{"formula": "EuB4O7", "sg": "Pmn21", "xc": "r2SCAN", "V/N [Å3/atom]": 8.4, "experimental value": "volume = 8.41 Å³/atom (diffraction)"}
{"formula": "Ag2AuCl4", "sg": "P-1, triclinic", "xc": "r²SCAN+rVV10", "V/N [Å3/atom]": 23.4}